DFT results

Crystal  Space group  Theory  Remark  Result  observed
alpha-SrCr2O4  -  r2SCAN+U  -  maximum local magnetic moment 2.41 μ_B; magnetisation μ0M 0.00 T; E(lowest non-FM order) − E(FM) -29 meV per magnetic atom  -
Pb12Ti11TcO35F  Fmm2  r2SCAN meta-GGA  -  maximum local magnetic moment 2.20 μ_B; magnetisation μ0M 0.00 T; E(lowest non-FM order) − E(FM) -4 meV per magnetic atom  -
AgV2O6  Pbcn  r2SCAN+U  -  maximum local magnetic moment 0.43 μ_B; magnetisation μ0M 0.00 T; E(lowest non-FM order) − E(FM) -9 meV per magnetic atom  -
Heusler Co2HfAl  -  r2SCAN meta-GGA  -  maximum local magnetic moment 1.18 μ_B; magnetisation μ0M 0.00 T; magnitude of the spin polarisation of the Fermi-level density of states 0.00 %; E(lowest non-FM order) − E(FM) -37 meV per magnetic atom  saturation moment per atom 0.205 μB
Sc3Hf6Co8  P4/m  r2SCAN meta-GGA  -  maximum local magnetic moment 1.37 μ_B; magnetisation μ0M 0.28 T; magnitude of the spin polarisation of the Fermi-level density of states 59 %; E(lowest non-FM order) − E(FM) 24 meV per magnetic atom  -
Mn5Ge2  Ibam  r2SCAN meta-GGA  the magnetic order is undecided  maximum local magnetic moment 3.78 μ_B; magnetisation μ0M 0.28 T; magnitude of the spin polarisation of the Fermi-level density of states 17 %; E(lowest non-FM order) − E(FM) -116 meV per magnetic atom  Mn5Ge2 (κ): ordered moment 2.02 μB (for Mn, second Mn sublattice); Mn5Ge2 (κ, low-temperature phase): saturation moment per atom 0.14 μB (100 K, N-type ferrimagnet, compensation point 395 K)
NaCeGe2N4  I-4  r2SCAN meta-GGA  the magnetic order is undecided  maximum local magnetic moment 0.95 μ_B; magnetisation μ0M 0.11 T; E(lowest non-FM order) − E(FM) 0.0 meV per magnetic atom  -
(VO)2P2O7  Pbcn  r2SCAN meta-GGA  -  maximum local magnetic moment 0.71 μ_B; magnetisation μ0M 0.00 T; E(lowest non-FM order) − E(FM) -8 meV per magnetic atom  -
Pd3Cl8  R-3m  r2SCAN meta-GGA  -  maximum local magnetic moment 0.74 μ_B; magnetisation μ0M 0.00 T; magnitude of the spin polarisation of the Fermi-level density of states 0.00 %; E(lowest non-FM order) − E(FM) -6.5 meV per magnetic atom  -
CeNdAl2O6  R32  r2SCAN+U  4f moments left out; the magnetic order is undecided  maximum local magnetic moment 0.95 μ_B; magnetisation μ0M 0.11 T; E(lowest non-FM order) − E(FM) 0.0 meV per magnetic atom  -
Co2AgTe  P-3m1  r2SCAN meta-GGA  -  maximum local magnetic moment 2.12 μ_B; magnetisation μ0M 0.00 T; magnitude of the spin polarisation of the Fermi-level density of states 0.00 %; E(lowest non-FM order) − E(FM) -6 meV per magnetic atom  -
CuTcAsO7  P-1  r2SCAN+U+rVV10  -  maximum local magnetic moment 0.73 μ_B; magnetisation μ0M 0.00 T; E(lowest non-FM order) − E(FM) -4 meV per magnetic atom  -